{"compound": "Ba2ZnIn", "system": "(110) film, about 14 Å thick", "method": "DFT-r2SCAN", "average DOS within approximately ±0.2 eV of the Fermi level [states/eV per atom]": 0.840}
{"compound": "IrAuSn4", "system": "slab model of the (101) surface, approx. thickness: 11 Å, orientation: {111} (parent cubic basis), substitution: In for outermost Sn", "method": "DFT-PBEsol", "average DOS within approximately ±0.2 eV of the Fermi level [states/eV per atom]": 0.509}
{"compound": "(11-20)-oriented Ti3MoC4 surface", "space_group": "R-3m, No. 166", "system": "thickness t = 7.6 Å", "method": "DFT-HSE06", "average DOS within approximately ±0.2 eV of the Fermi level [states/eV per atom]": 0.252}
{"compound": "(11-20)-oriented SrMgAgZn surface", "space_group": "R3m, No. 160", "system": "thickness t = 4.7 Å", "method": "DFT-PBEsol", "average DOS within approximately ±0.2 eV of the Fermi level [states/eV per atom]": 0.783}
{"compound": "TiIr8", "space_group": "I4/mmm, No. 139", "method": "DFT-PBEsol", "average DOS within approximately ±0.2 eV of the Fermi level [states/eV per atom]": 0.996, "VRH shear modulus G [GPa]": 209.7, "polycrystalline Young's modulus (Hill) [GPa]": 526.4, "elastic modulus C11 [GPa]": 666.6, "elastic modulus C12 [GPa]": 151.1, "elastic modulus C13 [GPa]": 259.8}
{"compound": "Nb4AuAlC2", "space_group": "P-6m2, No. 187", "method": "BEEF-vdW", "average DOS within approximately ±0.2 eV of the Fermi level [states/eV per atom]": 0.395}
{"compound": "V7Pt", "space_group": "I4/mmm", "method": "r²SCAN+SOC", "average DOS within approximately ±0.2 eV of the Fermi level [states/eV per atom]": 0.704}
{"compound": "PdCo2NiGe2", "space_group": "P3m1", "system": "(11-20) surface, 4.0 Å film", "method": "DFT-r2SCAN", "average DOS within approximately ±0.2 eV of the Fermi level [states/eV per atom]": 0.530, "spin polarisation in the vicinity of the Fermi level [%]": -18.87, "largest atomic spin magnetic moment [μ_B]": 1.868}
{"compound": "(010)-oriented Ca3In3Sn2 surface", "space_group": "Cmcm, No. 63", "system": "thickness t = 11.6 Å", "method": "DFT-PBEsol", "average DOS within approximately ±0.2 eV of the Fermi level [states/eV per atom]": 0.459}
{"compound": "SrPdSb", "space_group": "P-6m2, No. 187", "method": "DFT-PBEsol", "average DOS within approximately ±0.2 eV of the Fermi level [states/eV per atom]": 0.510, "average electron speed at the Fermi level [10⁵ m/s]": 5.864}
{"compound": "(010)-oriented PtNi2B surface", "space_group": "Cmcm, No. 63", "system": "thickness t = 8.3 Å", "method": "DFT (LDA)", "average DOS within approximately ±0.2 eV of the Fermi level [states/eV per atom]": 0.694}
{"compound": "Ca3MgIn4", "space_group": "P4/mmm, No. 123", "method": "DFT-PBEsol", "average DOS within approximately ±0.2 eV of the Fermi level [states/eV per atom]": 0.371}
{"compound": "BaMg2Ag4Zn", "space_group": "R-3m, No. 166", "method": "optB88-vdW", "average DOS within approximately ±0.2 eV of the Fermi level [states/eV per atom]": 0.428}
{"compound": "MoPt6Ni5", "system": "slab model of the (001) surface, approximately 11 Å in thickness, {110}-oriented in the parent tetragonal frame, palladium in place of the outermost nickel", "method": "DFT-PBEsol", "average DOS within approximately ±0.2 eV of the Fermi level [states/eV per atom]": 1.150, "spin polarisation in the vicinity of the Fermi level [%]": -29.32, "largest atomic spin magnetic moment [μ_B]": 0.505}
{"compound": "Ba3Sr", "space_group": "P-6m2", "method": "DFT-r2SCAN", "average DOS within approximately ±0.2 eV of the Fermi level [states/eV per atom]": 1.512, "average electron speed at the Fermi level [10⁵ m/s]": 2.071}
{"compound": "U2N3 (diuranium trinitride)", "space_group": "P-3m1, No. 164", "system": "(0001)-oriented surface, thickness t = 11.3 Å", "method": "DFT (LDA)", "average DOS within approximately ±0.2 eV of the Fermi level [states/eV per atom]": 1.315, "spin polarisation in the vicinity of the Fermi level [%]": 63.13, "largest atomic spin magnetic moment [μ_B]": 1.108}
{"compound": "(100)-oriented V5Ga3 surface", "space_group": "I-4m2, No. 119", "system": "thickness t = 5.5 Å", "method": "DFT-PBEsol", "average DOS within approximately ±0.2 eV of the Fermi level [states/eV per atom]": 1.116}
{"compound": "AgAuPdSn", "space_group": "F-43m", "system": "(110) surface, 18.4 Å film", "method": "DFT-HSE06", "average DOS within approximately ±0.2 eV of the Fermi level [states/eV per atom]": 0.285}
{"compound": "Ca2Pd4InSn", "system": "(10-10) film, about 8 Å thick, with Eu for the outermost Ca", "method": "DFT-r2SCAN", "average DOS within approximately ±0.2 eV of the Fermi level [states/eV per atom]": 0.681, "spin polarisation in the vicinity of the Fermi level [%]": 33.17, "largest atomic spin magnetic moment [μ_B]": 6.941}
{"compound": "(100)-oriented Nb2W8Mo surface", "space_group": "C2/m, No. 12", "system": "thickness t = 15.6 Å", "method": "MGGAC", "average DOS within approximately ±0.2 eV of the Fermi level [states/eV per atom]": 0.562}
{"compound": "(110)-oriented ScHf4Rh5 surface", "space_group": "P4/mmm, No. 123", "system": "thickness t = 4.6 Å", "method": "DFT-r2SCAN", "average DOS within approximately ±0.2 eV of the Fermi level [states/eV per atom]": 0.657}
{"compound": "(001)-oriented MgY4Te5 surface", "space_group": "I4/m, No. 87", "system": "thickness t = 9.1 Å", "method": "DFT-r2SCAN", "average DOS within approximately ±0.2 eV of the Fermi level [states/eV per atom]": 0.545}
{"compound": "Heusler TaCo2Al", "method": "OFR2", "average DOS within approximately ±0.2 eV of the Fermi level [states/eV per atom]": 0.233, "average electron speed at the Fermi level [10⁵ m/s]": 4.431, "spin polarisation in the vicinity of the Fermi level [%]": 99.97, "largest atomic spin magnetic moment [μ_B]": 1.054, "experiment": "ordered moment 0.75 μB (for Co)"}
{"compound": "(100)-oriented SrPdRuGe2 surface", "space_group": "I-4m2, No. 119", "system": "thickness t = 4.2 Å", "method": "DFT-HSE06", "remark": "doubtful", "average DOS within approximately ±0.2 eV of the Fermi level [states/eV per atom]": 0.426}